Mn3Fe3Ge2 (P-6m2) by SOGGA11 => average DOS within approximately ±0.4 eV of the Fermi level 1.224 states/eV per atom, near-E<sub>F</sub> spin polarization 4.71 %, max. atomic spin moment m<sub>s</sub> 1.885 Bohr magnetons
rhombohedral HfZnO<sub>3</sub> (R-3) by HSEsol => theoretical E<sub>gap</sub> 5.7 eV
orthorhombic AgCs<sub>3</sub>F<sub>4</sub> (Immm), point defect Va<sub>Cs</sub><sup>×</sup> (8-fold site), 32-atom host supercell by r2SCAN+D3(BJ)-ATM => total spin magnetic moment of the cell 1 Bohr magnetons, max. atomic spin moment m<sub>s</sub> 0.294 Bohr magnetons
monoclinic AsP<sub>5</sub> (Cm), isolated sheet, 2 ML by HSE06+D3 => energy of cleavage 0.3 J/m^2
delafossite AgInO2 (R-3m) by HSE06 hybrid DFT => V/N 15 Å³ per atom; vs expt.: volume 14.63 Å³/atom (diffraction)
L12 Ir<sub>3</sub>Ti (Pm-3m), (111) face, t<sub>film</sub> = 6.6 Å by r2SCAN meta-GGA => average DOS within approximately ±0.2 eV of the Fermi level 1.067 states/eV per atom
RbGa2F7 (Cmmm) by r2SCAN meta-GGA => theoretical E<sub>gap</sub> 4.9 eV
tetragonal Zr<sub>4</sub>HfC<sub>4</sub>N (I4/mmm) by HISS => average DOS within approximately ±0.2 eV of the Fermi level 0.110 states/eV per atom
rhombohedral GeSb<sub>2</sub>Te<sub>4</sub> (R-3m), ε<sub>biaxial</sub> = +1.5%, strain plane (0001) in the ordered-cell basis by DFT (PBEsol) => average DOS within approximately ±0.4 eV of the Fermi level 0.449 states/eV per atom
tetragonal Ag<sub>5</sub>Sc<sub>4</sub>Mg (P4/mmm), (101) face, t<sub>film</sub> = 9.8 Å by DFT-LDA => WF 3.8 eV
Mg3YZn3 (P63/m), neutral Mg-on-Y antisite, 28-atom cell, from the pure elements by DFT (PBEsol) => ΔE<sub>f</sub> 1.0 eV
tetragonal AlAgRuTi (I-4m2), point defect Ru<sub>Ag</sub><sup>×</sup>, 36-atom cell, μ<sub>i</sub> = μ<sub>i</sub>(pure element) by HSE06 hybrid DFT (remark: doubtful: it includes the strain energy of another functional's geometry) => ΔE<sub>f</sub> -2.4 eV
Sc5ZrP6 (C2/m), (010) surface, 16.7 Å film by PET-OMat-S (machine-learned potential) => surface energy 1.5 J/m^2
orthorhombic InCuAg<sub>3</sub> (Pnma), (100) face, t<sub>film</sub> = 3.5 Å by DFT-LDA (remark: doubtful: it includes the strain energy of another functional's geometry) => surface energy 1.3 J/m^2
trigonal GeBrAt (P3m1) by r2SCAN meta-GGA => theoretical widest band gap in the vicinity of the Fermi level 2.026 eV, theoretical electronic gap between occupied and empty levels 2.026 eV
GeO (Pmn21), sheet, 4 layers by r2SCAN+rVV10 => CBM depth below vacuum 3.5 eV